compound	space group	case	theory	remark	result	experiment
hexagonal BHSe	P63mc, no. 186	-	HSE06+D3	-	cell volume per atom 13.8 A^3/atom	-
layered LiNbO2	-	gap: HSE06, wavelength: 288, period: 79, width: 24, height: 118	r2SCAN with the gap of HSE06, with independent particles	-	optical constant n of the film at a wavelength of 288 nm 3.15; 288 nm k value of the film 1.68	-
Cu2Te	Pmmn	start: r²SCAN	G0W0 from r2SCAN	a lower bound	τh at 2 eV (G₀W₀) 32.9 fs; hole λ_inel (2 eV, G₀W₀) 12.4 nm	-
chalcopyrite LiInS2	-	-	DFT-r2SCAN	-	bulk modulus K 40 GPa	-
rhombohedral LiPdTe2	R-3m, no. 166	-	r2SCAN, from the optical spectrum	-	intraband plasma frequency 4.15 eV	-
orthorhombic AgSn3	Pmmm, no. 47	-	DFT-r2SCAN	-	modulus of rigidity 12 GPa; Young's modulus of elasticity 32 GPa	-
orthorhombic YHfN2	Pmmn, no. 59	-	DFT-r2SCAN	-	formation energy -1.95 eV atom⁻¹	-
cubic Zn4Be3Si3O13	P-43n, no. 218	-	DFT-r2SCAN	-	pressure derivative of the average refractive index (dn/dP) -0.36 10⁻³ per GPa; maximum stress-optic coefficient 4.19 per TPa; highest AO figure of merit for longitudinal acoustic waves 0.31 10⁻¹⁵ s³/kg; maximum n⁷p²/(ρv) for Brillouin scattering 2.4 10⁻⁹ m² s/kg	-
rhombohedral Be3TeO6	R-3, no. 148	-	DFT-HSE06	-	computed minimum direct band gap 3.89 eV	-
cubic Mn2Al3	P4132, no. 213	-	r2SCAN, with independent particles	-	193 nm k value of the film 2.64; optical constant n of the film at a wavelength of 193 nm 1.27; thickness for OD 3 at 193 nm 41 nm	-
delafossite CuScO2	R-3m	-	DD-r2SCANH with spin-orbit coupling	-	computed bandgap 3.93 eV	optical gap = 3.88 eV (3-layer polytype, powder, UV-vis absorption spectra)
half-Heusler ZrPdGe	-	carriers: holes	a model fitted to full electron-phonon transport (PBEsol, on bands fitted to HSE06's, with spin-orbit coupling)	-	highest direction-averaged hole power factor (PF), modeled by a fit to full matrix elements 31 μW/(cm K²)	-
WMoO6	P21/c	-	DFT-r2SCAN	-	formation energy -2.19 eV atom⁻¹	-
triclinic MgGa(CN2)2F	P-1, no. 2	-	r2SCANh, of the electrons alone, at long wavelengths	-	birefringence Δn 0.468; RI 1.781	-
K6Ta3Nb3O12(BO3)4	Pm	-	DFT-HSE06	-	computed minimum direct band gap 4.00 eV; computed band gap including spin-orbit coupling 3.87 eV	-
trigonal TlHf3S6	P-3m1, no. 164	-	r2SCAN+rVV10	-	mass density 6.84 g/cm^3; E_compound − E_competing phases 0 meV atom⁻¹; energy of cohesion 5.72 eV atom⁻¹; total DOS at the Fermi energy 0.25 per eV per atom	-
orthorhombic Hf2Ge3	Pmmn, no. 59	-	r2SCAN+rVV10	-	net magnetic moment μ 0.00 μ_B/atom	-
rhombohedral YSnGeSi6O	R-3m, no. 166	(0001) face	DFT-r2SCAN	-	surface energy 1.19 J/m2	-
Pt2Al	Fm-3m	-	DFT-r2SCAN	-	formation energy -0.87 eV atom⁻¹	Pt2Al (Pmma): formation enthalpy = -264 kJ/mol (quoted from the de Boer 1988 and Pretorius 1991 compilations)
orthorhombic Ba3Bi4	Fdd2, no. 43	-	r2SCAN+rVV10	-	net magnetic moment μ 0.00 μ_B/atom	-
trigonal Be4VS5	P3m1, no. 156	temperature: 300, grain: 20	Boltzmann equation in r2SCAN+rVV10	-	mean relative phonon linewidth at 300 K (BTE, r2SCAN) 0.59 %; fractional contribution of intermode tunnelling to κph at T = 300 K from the phonon Boltzmann equation in r2SCAN 0.73 %	-
monoclinic AlWO4	C2/m, no. 12	-	DFT-r2SCAN	-	αV/3 at 300 K (r2SCAN, full QHA) 4.0 ppm/°C; absolute ratio of negative- to positive-Grüneisen mode contributions to thermal expansion at 300 K, calculated with r²SCAN 2 %; r2SCAN lattice thermal conductivity to linear CTE ratio κL/α at 300 K 8.34 MW/m	-
W3B5	P-62m	spin-orbit: if heavy	Eliashberg theory (on r2SCAN's linear response, with PBEsol's spin-orbit correction)	-	superconducting transition temperature from isotropic Eliashberg theory 3.4 K; anisotropic Eliashberg Tc (r2SCAN, with any spin-orbit correction) 4.4 K; λe-ph 0.57; logarithmic average phonon frequency ω_log in r2SCAN, including any spin-orbit correction 26.8 meV; linear specific heat coefficient γel (r2SCAN, incl. any SOC correction) 9.39 mJ/(mol K²); defect-free London length λL 46 nm	-
monoclinic SrSbO3	P21/c, no. 14	-	DFT-r2SCAN	-	formation energy -2.20 eV atom⁻¹	-
Pd3In2S2	R-3m	-	DFT-r2SCAN	-	modulus of rigidity 26 GPa; Young's modulus of elasticity 70 GPa	-
trigonal TmHF2	P-3m1, no. 164	-	DFT-r2SCAN	-	modulus of rigidity 40.9 GPa; Young's modulus of elasticity 103 GPa	-
orthorhombic Mn2BeB	Amm2, no. 38	(010) face	DFT-r2SCAN	-	work function φ 3.78 eV	-
triclinic La2O2(O2)	P-1, no. 2	-	r2SCAN+rVV10	-	cell volume per atom 17.9 A^3/atom	-
hexagonal BaO	P63/mmc, no. 194	-	DFT-r2SCAN	-	mass density 5.12 g/cm^3; E_compound − E_competing phases 42 meV atom⁻¹; energy of cohesion 5.16 eV atom⁻¹	BaO (Fm-3m): density = 5.992 g/cm³, cohesive energy = 5.0837 eV per atom (0 K)
tetragonal ZnIn2SnAs4	I-42m, no. 121	-	rev-vdW-DF2	-	net magnetic moment μ 0.00 μ_B/atom	-
MgZn3O4	P63mc	temperature: 300	DFT-HSE06	-	HSE06 BTE lattice thermal conductivity κL in the best-conducting direction at 300 K 36.36 W/mK; HSE06-BTE average κ_lat at 300 K with no isotope scattering 36.07 W/mK; fraction of the scattering of heat-carrying phonons arising from four-phonon (4ph) processes in an HSE06 Boltzmann transport calculation at 300 K 7.4 %; phonon mean free path at 50% cumulative lattice thermal conductivity at 300 K (BTE, HSE06) 212.9 nm; a-axis lattice thermal conductivity at 300 K (BTE, HSE06) 32.37 W/mK; BTE-calculated LTC along the b axis at 300 K using HSE06 32.37 W/mK	-
orthorhombic W2Si3O12	Pbcn, no. 60	(010) face	DFT-r2SCAN	-	surface energy 0.98 J/m2	-